First-principles data

[DFT-PBEsol] CaCr₂B₆ [Immm], iron atom occupying a chromium lattice site, 1 in 6: lattice constant a = 3.021 Å, cell parameter along the b axis = 6.470 Å, c lattice constant = 8.241 Å, avg. dopant–NN distance (10 neighbors) = 2.151 Å, volumetric strain based on volume per atom = -0.629 %
[DFT-r2SCAN] Ba₂BiTaO₆ [R3̄], chromium atom occupying a bismuth lattice site, 1 in 4: lattice constant a = 5.995 Å, c lattice constant = 14.57 Å, avg. dopant–NN distance (6 neighbors) = 2.136 Å, volumetric strain based on volume per atom = -4.200 %
[DFT-HSE06] K4V2O7 [C2/m]: lattice constant a = 10.34 Å, cell parameter along the b axis = 6.261 Å, c lattice constant = 7.275 Å, conventional unit cell angle β = 101.5 degrees [experiment: a = 10.222, b = 6.231, c = 7.282 Å (powder X-ray diffraction, on the paper's own axes)]
[DFT-r2SCAN] t-LaVO₄, niobium atom occupying a vanadium lattice site, 1 in 6: lattice constant a = 7.490 Å, c lattice constant = 6.600 Å, avg. dopant–NN distance (4 neighbors) = 1.841 Å, volumetric strain based on volume per atom = 1.488 %
[DFT-r2SCAN] In₃Al₃PAs₅ [R3], silicon atom occupying an aluminum lattice site (site 3 of 3), 1 in 6: lattice constant a = 7.167 Å, c lattice constant = 20.32 Å, avg. dopant–NN distance (4 neighbors) = 2.455 Å, volumetric strain based on volume per atom = -0.044 %
[DFT-HSE06] Y2Zr2O7 [C2/m]: lattice constant a = 6.888 Å, cell parameter along the b axis = 9.505 Å, c lattice constant = 5.561 Å, mass density = 4.377 g/cm3, mean distance to the closest neighbouring atom = 2.020 Å, conventional unit cell angle β = 100.2 degrees
[DFT-r2SCAN] M'-LuTaO4 [P2/c]: lattice constant a = 5.067 Å, cell parameter along the b axis = 5.423 Å, c lattice constant = 5.251 Å [experiment: a = 5.237, b = 5.424, c = 5.058 Å (M'-type fergusonite, P2/a, ceramic, P2/a setting, powder XRD, on the paper's own axes)]
[DFT-r2SCAN] Al₂AsSb [Cm], phosphorus atom occupying an antimony lattice site (site 2 of 3), 1 in 8: lattice constant a = 7.766 Å, cell parameter along the b axis = 24.93 Å, c lattice constant = 3.841 Å, avg. dopant–NN distance (6 neighbors) = 2.557 Å, volumetric strain based on volume per atom = -2.421 %